DFT results

InAs (indium monoarsenide) (P6$_3$/mmc); BLYP (remark: without LO-TO splitting); highest Γ-point phonon frequency 118 1/cm; vs expt.: InAs (F-43m): highest zone-centre phonon 221.8 cm⁻¹ (polycrystal, 295 K, micro-Raman)
TiSe$_2$ (titanium(IV) selenide) (P4$_2$/nmc); DFT (PBEsol) (remark: doubtful); density of states within about 0.2 eV of the Fermi energy 0.273 states/eV per atom
WN (tungsten mononitride) (P6$_3$mc), +4.5% shear strain between [0001] and [1-100]; r2SCAN meta-GGA; average nearest-neighbour interatomic distance 1.998 Å; distance from nitrogen to the closest atom in its first coordination shell 1.998 Å; longest N–X distance (X = first-shell neighbor) 2.102 Å
BaNbS3 (P63/mmc); PET-OMAD-S (machine-learned potential); stiffness matrix element C44 5.68 GPa; Poisson's ratio (Hill) 0.356
ReMn5Pt2 (Amm2), -2.4% uniaxial strain along [001]; SCAN; computed bandgap energy 0.00 eV
TiAl$_2$BaO$_6$ (Imm2), on the lattice of BaAl2ZrO6; DFT (PBE); average nearest-neighbour interatomic distance 1.953 Å; Ti-site bond length averaged over the 5 nearest neighbours 2.013 Å
Cu1 Mg1 O4 Zn2 (Cm, #8); DFT (PBE); density ρ 4.791 g/cm3; average nearest-neighbour interatomic distance 1.983 Å; lattice parameter a 11.97 Å; cell length b 3.276 Å; lattice constant c 5.667 Å; angle between the a and c axes of the conventional cell 118.2 °
WGeSi (I4mm); DFT (PBEsol); formation energy per atom -0.21 eV per atom
TaBiSe$_4$ (P-6m2); PBE+D3(BJ); density ρ 8.086 g/cm3; average nearest-neighbour interatomic distance 2.755 Å; lattice parameter a 3.556 Å; lattice constant c 13.24 Å; Se-site bond length averaged over the 3 nearest neighbours 2.755 Å
Ti$_2$PbSrO$_6$ (P4/mmm), -2% biaxial strain in the (001) plane; DFT (PBEsol); cell volume per atom 11.7 Å³ per atom
Au$_3$CsO$_2$ (P-3m1); DFT (PBE); lattice parameter a 6.177 Å; lattice constant c 5.253 Å; density ρ 7.232 g/cm3; average nearest-neighbour interatomic distance 2.355 Å; distance from oxygen to the closest atom in its first coordination shell 2.042 Å; longest O–X distance (X = first-shell neighbor) 2.042 Å
GaB$_2$N$_2$Sb (Cm); rVV10; lattice parameter a 6.865 Å; cell length b 7.567 Å; lattice constant c 4.965 Å; density ρ 3.441 g/cm3; average nearest-neighbour interatomic distance 1.596 Å; angle between the a and c axes of the conventional cell 115.5 °
Ti$_2$CoP$_2$Cl$_2$ (Cm); PET-OMat-S (machine-learned potential); lowest q = 0 optical phonon frequency ν$_{opt}$ (minus sign if imaginary) 120.0 1/cm
Sn$_2$NiPtTi$_2$ (R3m); DFT (PBEsol) (remark: doubtful); hole eff. mass (directional harmonic avg.) 0.912 m_0
PdPtCo$_2$ (Pmmm); EAM (force field); cell volume per atom 13.0 Å³ per atom
Al$_2$NiRu (P4mm); DFT (PBE); density of states within about 0.4 eV of the Fermi energy 0.463 states/eV per atom
ordered In$_{0.5}$Ga$_{0.5}$Te (I222), +1% uniaxial strain along [100]; PET-OMat-S (machine-learned potential); cell volume per atom 31.4 Å³ per atom
Ta$_2$O$_5$ (tantalum(V) oxide) (Cmmm), +2% biaxial strain in the (100) plane; HSE06@PBE; computed bandgap energy 3.96 eV; vs expt.: unstrained Ta2O5 (phase not stated): band gap 4.2 eV (300 K)
Al$_2$Sn (P-3m1), on the lattice of GaAl2; DFT (PBEsol) (remark: doubtful); ⟨v$_F$⟩ 13.34 10⁵ m/s
Si7C (P-43m); DFT (PBE); cell volume per atom 17.5 Å³ per atom
ordered Mg$_{0.5}$Zn$_{0.5}$O (P-4m2); r2SCAN meta-GGA; hole eff. mass (directional harmonic avg.) 0.917 m_0
pyrite-type ruthenium diselenide, at 6 GPa; DFT (PBEsol); cell volume per atom 16.7 Å³ per atom; vs expt.: RuSe2 (Pa-3) at ambient pressure: volume 17.41 Å³/atom (diffraction)
Mn2CoAuSb2 (R3m); DFT (PBEsol); density of states within about 0.2 eV of the Fermi energy 0.329 states/eV per atom; spin polarisation in the vicinity of the Fermi level 75.03 %; largest atomic spin magnetic moment 3.795 μB
SnHgLi (P6$_3$/mmc); DFT (PBE); density of states within about 0.2 eV of the Fermi energy 0.487 states/eV per atom
ordered Mg$_{0.5}$Zn$_{0.5}$Si$_{0.5}$Ge$_{0.5}$O$_3$ (R3), +1% uniaxial strain along [0001], other dimensions held; rigid-ion Morse (force field); energy difference ΔE with respect to the unstrained lattice 0.984 meV per atom; uniaxial stress (+ tensile, − compressive) 3.302 GPa
TaW (R-3m); DFT (PBEsol) (remark: doubtful: it includes the strain energy of another functional's geometry); energy per atom referenced to the Cmmm atomic arrangement -8.049 meV per atom
CaF$_2$ (calcium difluoride) (Fm-3m), -3% biaxial strain in the (001) plane; DFT (PBE) (remark: doubtful: it includes the strain energy of another functional's geometry); energy difference ΔE with respect to the unstrained lattice 28.79 meV per atom
Zn$_5$Mg$_2$O$_7$ (R3m), +0.5% biaxial strain in the (10-10) plane; rigid-ion Morse (force field); cell volume per atom 11.8 Å³ per atom
ordered Hf$_{0.25}$Zr$_{0.25}$Ti$_{0.5}$O$_2$ (Cm), -3% uniaxial strain along [010], other dimensions held; DFT (PBEsol) (remark: without LO-TO splitting); highest Γ-point phonon frequency 868 1/cm
ReNbS$_2$Se$_2$ (R3m), +3% biaxial strain in the (0001) plane; PBE+D3(BJ); energy difference ΔE with respect to the unstrained lattice 20.40 meV per atom; average in-plane stress (tensile positive) 5.770 GPa
K3CrF6 (Fm-3m); DFT (PBEsol); cell volume per atom 16.5 Å³ per atom
BiFeO3 (R3c); WC; magnetic moment per atom 0.57 Bohr magnetons per atom; vs expt.: BiFeO3 (perovskite): saturation moment per atom 0.01 μB (in a saturating field, 5 K, weak ferromagnetism of canted antiferromagnet, epitaxial film, SQUID magnetometry)